Simulation summary

Within HSE06, SnTeO5 (P21/c) is found to have a calculated band gap of 2.31 eV.
Within r2SCAN, CsLiWO$_4$ (No. 82) is found to have a density of 4.45 g/cm³, an energy above competing phases of -24 meV/atom and a cohesive energy of 5.49 eV/atom.
Ta3VB8 (P6/mmm) was studied in r2SCAN, where its net moment equals 0.09 μB per atom.
In experiments on Rb2Pt3S4 (Fmmm), the volume is 25.59 Å³/atom (diffraction). Within r2SCAN, Rb$_2$Pt$_3$S$_4$ (No. 69) is found to have a volume of 25.4 Å³ per atom.
Pt$_5$InP(111) surface (No. 123) was studied in r2SCAN, where its surface energy equals 1.49 J/m².
Within HSE06+D3, PbGeP2S6 (P21) is found to have a calculated least direct gap of 2.81 eV, a density of 4.06 g/cm³ and an energy above competing phases of 16 meV/atom.
MgCo$_2$Ge$_2$ (No. 139) was studied in r2SCAN, where its energy of formation equals -0.09 eV per atom.
Within r2SCAN+rVV10, the (110) surface of TiPtSb (F-43m) is found to have a work function of 4.49 eV.
Within HSE06, Si$_5$O$_9$Br$_2$ (No. 160) is found to have a calculated band gap of 6.40 eV.
Within r2SCAN+rVV10, CaHgO$_2$ (No. 194) is found to have a density of 6.68 g/cm³, an energy above competing phases of -90 meV/atom and a cohesive energy of 4.12 eV/atom.
TlGaTe2 (I4/mcm) was studied in r2SCAN+rVV10, where its density equals 7.18 g/cm³ and its cohesive energy equals 3.04 eV/atom.
Within PBEsol, SiO2: α-quartz with 1 N and 2 H added, and 1 O removed, structure 297c20 is found to have an energy from the start of -0.83 eV.